BaV4O9 (space group P4/n) by r2SCANh -> mean atomic volume 14.6 Å3/atom; vs measured: BaV4O9 (P2/c): volume = 11.71 Å³/atom (200 K, diffraction)